DFT results

trigonal CrPaTiO6 (P-31c, #163); hybrid DFT (HSE06); theoretical Eg 3.15 eV
orthorhombic LaYTe6 (Amm2, #38); r2SCAN+rVV10; shortest Te–Te distance 3.09 Å; closest Y–Te contact distance 3.21 Å; closest La–Te contact distance 3.24 Å
tetragonal Cs3Rb2Cl3F2 (I4/mmm, #139); r2SCAN+rVV10; electron eff. mass (ab plane) 0.44 m_e; effective electron mass in the c direction 0.59 m_e
orthorhombic Sc3Cu4Si4 (Immm, #71); DFT (r2SCAN); enthalpy of formation -0.65 eV atom⁻¹
rutile molybdenum dioxide; r2SCAN+U; plasma frequency ωp 2.20 eV; Fermi-surface rms average of vF 4.70 ×10⁵ m/s; electrical resistivity times electron MFP 49.6 ×10⁻¹⁶ Ω m²; min. plasma freq. 1.70 eV; largest principal plasma frequency 2.41 eV; product of bulk resistivity and mean free path (ρ0λ) along the optimal axis 42.8 ×10⁻¹⁶ Ω m²
orthorhombic Cs2Pb2ICl5 (Amm2, #38); r2SCAN+rVV10; conduction-band effective mass along b 0.12 m_e; me* along a 1.3 m_e; effective electron mass in the c direction 1.9 m_e
cubic Ba3BiI3 (Pm-3m, #221); r2SCAN+rVV10 shifted to the HSE06 gap; coefficient of direct absorption for 589 nm light 13 per μm; maximum theoretical PV efficiency for a 0.5-micrometer-thick absorber (direct absorption only) 32.8 %
SrY3Rh8 (R3m); DFT (r2SCAN); atomic volume 17.9 Å^3/atom
orthorhombic C14H14MnN4O4 (Iba2, #45); r2SCAN+SOC; MAE per unit volume 0.023 MJ/m³; magneto-crystalline anisotropy energy E_MCA 0.049 meV per magnetic atom
monoclinic C3H5N3S (P21/c, #14); r2SCAN+rVV10; stiffness matrix element C46 2.5 GPa
SrIrAl9 (P63/mmc); DFT (r2SCAN); stiffness matrix element C11 98.6 GPa; stiffness matrix element C12 61.0 GPa; stiffness matrix element C13 63.5 GPa; stiffness matrix element C33 187 GPa; stiffness matrix element C44 54.1 GPa
cubic Cu3SbS4 (P-43m, #215); DFT (r2SCAN); atomic volume 19.4 Å^3/atom; vs experiment: Cu3SbS4 (I-42m): volume = 19.49 Å³/atom (diffraction)